DFT results

Q: What does PBEsol give for SiGe (space group P63/mmc)?
A: The density of states within about 0.2 eV of the Fermi level is 0.366 states/eV per atom, the mean Fermi velocity is 11.02 10⁵ m/s, the shear modulus (Hill average) is 28.65 GPa, the Young's modulus (Hill average) is 77.04 GPa, the energy relative to the P-3m1 structure is 246.0 meV/atom and the Poisson's ratio (Hill average) is 0.344.

Task: estimate the PET-MAD-S 1.6 (machine-learned potential) result for antifluorite Rb2Te (space group Fm-3m, cubic).
Answer: volume 51.6 Å³ per atom

Q: What does PBEsol give for SnBiSbSe4 (space group R3m) (-1% uniaxial strain along [0001])?
A: The calculated band gap is 0.00 eV.

Task: estimate the r2SCAN result for TaMoCSi (space group R3m, rhombohedral) (+1.6% (0001) biaxial strain).
Answer: strain normal to the (0001) plane -2.104 %

Q: What does LDA give for WSnS2Se2 (space group P3m1, trigonal)?
A: The density of states within about 0.2 eV of the Fermi level is 0.240 states/eV per atom.

Task: estimate the PBE+D3(BJ) result for Ti2VS2Se4 (space group P3m1, trigonal) (-0.75% axial strain in the [1-100] direction).
Answer: density of states within about 0.2 eV of the Fermi level 0.363 states/eV per atom, spin polarisation near the Fermi level 14.96 %, largest spin moment on one atom 0.973 μB, energy relative to the unstrained cell 0.510 meV/atom and uniaxial stress, positive in tension -0.878 GPa

Task: estimate the PBEsol result for HfTiSe4 (space group R-3m, rhombohedral) (under an applied pressure of 6 GPa).
Answer: density of states within about 0.2 eV of the Fermi level 0.530 states/eV per atom

Q: What does PBEsol give for CrTeO6 (space group P4mm, tetragonal) (under an applied pressure of 5 GPa) (remark: doubtful)?
A: The density of states within about 0.2 eV of the Fermi level is 0.117 states/eV per atom.

Task: estimate the revPBE+D3(BJ) result for GaAlB2N4 (space group P3m1, trigonal) (under an applied pressure of 2 GPa).
Answer: volume 9.5 Å³ per atom

Q: What does PBEsol give for Pt4GeSi3 (space group Pm, monoclinic) (+1.2% axial strain in the [100] direction)?
A: The lattice constant a is 5.697 Å, the lattice constant b is 3.599 Å, the lattice constant c is 5.962 Å, the density is 12.73 g/cm³, the mean distance to the nearest neighbour is 2.435 Å and the shortest distance from Ge to its first shell of neighbours is 2.507 Å.

Q: What does optB88-vdW give for a sheet of BiSbS3 (+1.6% in-plane biaxial strain) (remark: doubtful)?
A: The ionization potential is 6.59 eV.

Q: What does MACE-MPA-0+D3(BJ) (machine-learned potential) give for Ga2SeS (space group P6_3mc, hexagonal) (+1.5% (0001) biaxial strain, out-of-plane dimension fixed)?
A: The energy relative to the unstrained cell is 4.278 meV/atom and the mean in-plane stress, positive in tension is 1.827 GPa.

Q: What does GFN1-xTB (tight binding) give for GaAl7As8 (space group P-4m2) (+2% biaxial strain in the (001) plane)?
A: The volume is 22.3 Å³ per atom.

Task: estimate the PBE result for In5P2AsBi2 (space group Cm).
Answer: calculated band gap 0.00 eV

Q: What does PBEsol give for Ga2Al2GeO8 (space group C2/m)?
A: The volume is 10.3 Å³ per atom.

In experiments on MgZn3O4 (alloy, P63mc), the band gap is 3.83 eV (film, optical absorption).
Task: estimate the HSE06@PBE result for MgZn3O4 (space group I-42m, tetragonal).
Answer: calculated band gap 3.00 eV

Task: estimate the PET-OMat-S (machine-learned potential) result for HfWTi3C5 (space group R3m).
Answer: shear modulus (Hill average) 177.8 GPa, Young's modulus (Hill average) 436.1 GPa, elastic constant C11 499.4 GPa, elastic constant C12 146.8 GPa, elastic constant C13 156.6 GPa and elastic constant C33 473.1 GPa

Q: What does Stillinger-Weber (force field) give for Zn6HgTe7 (space group R3m, rhombohedral)?
A: The shear modulus (Hill average) is 18.98 GPa, the Young's modulus (Hill average) is 50.53 GPa, the elastic constant C11 is 78.46 GPa, the elastic constant C12 is 37.70 GPa, the elastic constant C13 is 34.82 GPa and the elastic constant C33 is 77.62 GPa.

Task: estimate the PBEsol result for InLiO (space group P4/mmm, tetragonal) (-2.25% (001) biaxial strain, out-of-plane dimension fixed).
Answer: calculated band gap 0.00 eV

Q: What does PBE give for CoPtCu6 (space group P-6m2)?
A: The net moment is 0.20 μB per atom.

Task: estimate the LDA result for K2TaNbO6 (space group R3m, rhombohedral) (-0.75% (0001) biaxial strain) (remark: doubtful).
Answer: mean distance to the nearest neighbour 2.074 Å, shortest distance from K to its first shell of neighbours 2.737 Å and longest distance from K to its first shell of neighbours 2.857 Å

Q: What does vdW-DF-C09 give for WMoSSe3 (space group P3m1, trigonal) (-1.5% (0001) biaxial strain)?
A: The mean electron mass is 0.53 electron masses.

Q: What does LDA give for Al6N2As3Sb (space group P3m1, trigonal)?
A: The energy of formation is -0.40 eV per atom.

Task: estimate the PBE result for Ge5Si7 (space group Cm) (+1% biaxial strain in the (001) plane).
Answer: calculated band gap 0.40 eV

Q: What does PBEsol give for Ba2ScTaO6 (space group P4/mmm)?
A: The lowest optical phonon at the zone centre (negative if imaginary) is -48.75 cm⁻¹.

Task: estimate the HSE06@PBE result for Sn3ZnO4 (space group P4mm, tetragonal).
Answer: calculated smallest direct gap 2.296 eV

Q: What does PBE give for Zr3HfO8 (space group P-4m2) (-1% biaxial strain in the (001) plane)?
A: The mean electron mass is 0.87 electron masses.

Q: What does SevenNet-l3i5 (machine-learned potential) give for BaSnHf2O6 (space group P4/mmm, tetragonal)?
A: The energy of formation is -2.90 eV per atom.

Q: What does GFN1-xTB (tight binding) give for Mo3WS5Se3 (space group P3m1, trigonal) (-0.8% (0001) biaxial strain) (remark: doubtful: it relaxed to a cell whose proportions differ from the given one's by over 8%)?
A: The energy relative to the unstrained cell is 1.415 meV/atom and the mean in-plane stress, positive in tension is -1.549 GPa.

Q: What does HSE06@PBE give for In2HfGeO7 (space group Cm, monoclinic)?
A: The calculated smallest direct gap is 4.137 eV.

Q: What does WC give for NaLiS2 (space group P3m1, trigonal) (+1.5% (0001) biaxial strain)?
A: The mean electron mass is 0.56 electron masses.

Q: What does PBE+U give for NiGa2O4 (space group R3m, rhombohedral)?
A: The largest spin moment on one atom is 1.790 μB.